Calculated properties

| crystal | space group | case | functional | remark | ionization potential (IP) [eV] | experiment |
|---|---|---|---|---|---|---|
| Ba$_{3}$MoO$_{6}$ (010) surface | C2/m, #12 | t$_{film}$ = 6.0 Å | r²SCAN | - | 4.34 | - |
| Ba2CuP2O8 | C2/m | (001) surface, 6.6 Å film | HSE06 | not the ground state | 6.66 | - |
| Pb$_{4}$SSe$_{2}$Te (110) surface | P4/mmm, #123 | t$_{film}$ = 12.3 Å | HISS+SOC | - | 4.73 | - |
| RbScTe$_{2}$ (11$\bar{2}$0) surface | R$\bar{3}$m, #166 | t$_{film}$ = 4.3 Å | HSE06 | - | 5.26 | - |
| cesium copper tribromide (100) surface | I4/mmm, #139 | t$_{film}$ = 3.7 Å | HSE06 | - | 6.41 | - |
| Cs$_{2}$PtF$_{4}$Cl$_{2}$ (100) surface | I4/mmm, #139 | t$_{film}$ = 7.0 Å | HSE12 | - | 8.20 | - |
| Rb$_{2}$PdH$_{4}$ (100) surface | P4$_{2}$/mnm, #136 | t$_{film}$ = 5.8 Å | HSE06 | - | 5.13 | - |
| Sn$_{4}$OF$_{6}$ (001) surface | P2$_{1}$2$_{1}$2$_{1}$, #19 | t$_{film}$ = 8.0 Å | BLYP | - | 5.70 | - |
| SnGe4Se2Te3 | R3m | (11-20) surface, 6.2 Å film | MS-PBEl | doubtful: the cell's symmetry or starting geometry may have kept it from a lower structure | 4.89 | - |
| MgCd$_{2}$S$_{3}$ (010) surface | Cmc2$_{1}$, #36 | t$_{film}$ = 7.1 Å | PBEsol | - | 6.18 | - |
| NaLi$_{2}$Sb (110) surface | Fm$\bar{3}$m, #225 | t$_{film}$ = 7.2 Å | MS0 | - | 3.98 | - |
| ScI3 | - | Y substituting for Sc in a sheet, 1 in 8 | LDA | - | 6.53 | - |
| Fe2P2O7 | - | (010) film, about 12 Å thick | HSE06 | doubtful | 5.87 | - |
| In2Al3P5 | R3m | (11-20) surface, 8.0 Å film | HSE06 | - | 5.98 | - |
| Sr$_{2}$Ca$_{2}$SbBiO (100) surface | I4mm, #107 | t$_{film}$ = 9.5 Å | r2SCAN+rVV10 | - | 2.75 | - |
| Pb$_{2}$Cd$_{2}$SnSe$_{5}$ (010) surface | R$\bar{3}$m, #166 | t$_{film}$ = 8.4 Å | r²SCAN | - | 4.81 | - |
| ZnTe | F-43m | (110) surface, 4.3 Å film | HSE06@PBE | - | 5.91 | ionisation energy 5.75 eV ((110) face) |
| BaZrN2 | - | (100) film, about 10 Å thick, with Ca for the outermost Ba | PBEsol | - | 3.15 | - |
| Na$_{3}$Ba$_{3}$AsSb$_{2}$ | - | film with its surfaces parallel to the (10$\bar{1}$0) planes, ≈7-Å-thick layer with the outermost Ba substituted by Ca, indices in the ordered crystal's lattice basis | HSE06 | - | 3.80 | - |
| MgRuO4 | - | (001) film, about 8 Å thick ({101} on the underlying tetragonal axes) | HSE06 | - | 6.39 | - |
| Sn2PtS6 | C2/m | sheet, 2 layers | mBEEF | - | 6.86 | - |
| Cs3H2F | Immm | (001) surface, 6.5 Å film | PBEsol | - | 2.80 | - |
| BaBi$_{2}$O$_{6}$ (10$\bar{1}$1) surface | P$\bar{3}$1m, #162 | t$_{film}$ = 11.1 Å | HSE06 | - | 7.91 | - |
| Tl$_{5}$BiTe$_{4}$ | - | film with its surfaces parallel to the (110) planes, ≈9-Å-thick layer with the outermost Tl substituted by Ag, indices in the ordered crystal's lattice basis | r²SCAN | - | 4.89 | - |